Simulation summary

1. LiBPbO$_{4}$ in I$\bar{4}$: SevenNet-l3i5+D3(BJ) (machine-learned potential) C$_{44}$ 36.51 GPa, ν (Hill average) 0.314, polycrystalline longitudinal sound velocity 4.370 km/s, aggregate shear-wave velocity V$_{S}$ 2.276 km/s, Θ$_{D}$ (elastic) 332.9 K
2. MoVSe$_{4}$ in P$\bar{6}$m2, at 6 GPa: LDA D(E$_{F}$) 0.578 states/eV per atom, maximum local spin moment 0.001 Bohr magnetons
3. GaInSc$_{2}$N$_{4}$ in P2$_{1}$/m, -2.4% (001) biaxial strain: LDA theoretical minimum direct energy gap 1.185 eV
4. CuO in F-43m: SevenNet-0 (machine-learned potential) G$_{Hill}$ 17.34 GPa, VRH Young's modulus 49.79 GPa, C$_{11}$ 138.9 GPa, C$_{12}$ 123.2 GPa, C$_{44}$ 29.23 GPa; vs experiment: CuO (C2/c): shear modulus = 47 GPa (polycrystal, measured elastic data extrapolated to full density), Young's modulus = 125 GPa (polycrystal, measured elastic data extrapolated to full density)
5. hydrogen in Cmmm, +2.25% [010]/[100] shear strain: HSE06@PBE theoretical minimum direct energy gap 10.35 eV; vs experiment: unstrained H2 (solid, P63/mmc): band gap = 15.0 eV (solid molecular hydrogen)
6. HAlO$_{2}$, 2D form, in-plane uniaxial ε = +2.4%, ⊥ shortest lattice translation: GGA-PBEsol conduction band minimum below the vacuum level 1.40 eV
7. BaCaPb2O6 in P4/mmm, No. 123: SevenNet-l3i5 (machine-learned potential) lowest optical phonon frequency at Γ (imaginary shown as negative) -183.8 cm-1
8. HgTe in P3221, at 2 GPa: r²SCAN ΔV/V$_{0}$ -8.145 %
9. ZrSrSi$_{2}$ in Amm2, -0.5% (001) biaxial strain: GGA-PBE D(E$_{F}$) 0.507 states/eV per atom, avg. Fermi velocity v$_{F}$ 4.040 10⁵ m/s
10. orthorhombic tridymite (silica) in C222$_{1}$, -2.4% (001) biaxial strain: Tersoff (force field) mean atomic volume 15.3 Å^3/atom; vs experiment: unstrained SiO2 (C2221): volume = 15.08 Å³/atom (diffraction)
11. Zn2HgSn in Cm: GGA-PBE (remark: doubtful) avg. Fermi velocity v$_{F}$ 9.629 10⁵ m/s
12. Ti$_{3}$GeO$_{8}$ in P3m1, +1% (11$\bar{2}$0) biaxial strain: MACE-MPA-0 (machine-learned potential) E$_{strained}$ − E$_{unstrained}$ 1.022 meV per atom, average in-plane normal stress (+ tensile, − compressive) 0.699 GPa
13. zirconium trichloride in P6$_{3}$/mcm, -2.4% (10$\bar{1}$0) biaxial strain: LDA (remark: doubtful: the average over energy may be far from the value at the Fermi level itself, and can even change the other way) DOS within ~0.2 eV of E$_{F}$ 0.346 states/eV per atom
14. AlB$_{5}$N$_{6}$ in P3m1, +1% axial strain in the [1$\bar{1}$00] direction: GGA-PBE a 2.672 Å, unit-cell edge length c 13.20 Å, crystal density 3.377 g/cm³, average distance from each atom to its closest neighbor 1.582 Å, minimum distance from Al to its nearest neighbors 1.744 Å, longest Al bond length in the first coordination shell 1.909 Å
15. HfSi$_{2}$O$_{6}$ in C222: GGA-PBE theoretical minimum direct energy gap 5.133 eV
16. double perovskite Ba$_{2}$MgTeO$_{6}$: GGA-PBE E$_{f}$ -2.30 eV per atom
17. SnSi$_{2}$ in I$\bar{4}$m2, -0.8% (110) biaxial strain: GFN1-xTB (tight binding) (remark: without LO-TO splitting) highest-frequency Γ mode without LO–TO splitting 449 cm-1
18. WMoO$_{6}$ in P4mm, -2.4% axial strain in the [110] direction: GGA-PBE mean atomic volume 14.4 Å^3/atom
19. HZO in Pc, at 10 GPa: GW (G₀W₀@PBE) theoretical E$_{gap}$ 5.89 eV
20. rhombohedral barium titanate in R3m: rigid-ion Morse (force field) (remark: doubtful) mean atomic volume 12.8 Å^3/atom; vs experiment: volume = 12.84 Å³/atom (diffraction)
21. 4H-silver, input structure in space group P63/mmc: rSCAN (remark: doubtful: it includes the strain energy of another functional's geometry) energy relative to fcc 3.63 meV per atom
22. VMo$_{2}$Ta$_{3}$C$_{6}$ in Pm, (100)-plane biaxial strain: -4.5%, cell clamped out of plane: GGA-PBE average distance from each atom to its closest neighbor 2.091 Å, minimum distance from C to its nearest neighbors 2.026 Å, longest C bond length in the first coordination shell 2.279 Å
23. calcium nitride chloride in R$\bar{3}$m, -2% axial strain in the [0001] direction: GGA-PBEsol mean atomic volume 18.2 Å^3/atom
24. Zn$_{3}$CdMg$_{2}$O$_{6}$ in Cm: MACE-MPA-0+D3(BJ) (machine-learned potential) mean atomic volume 12.7 Å^3/atom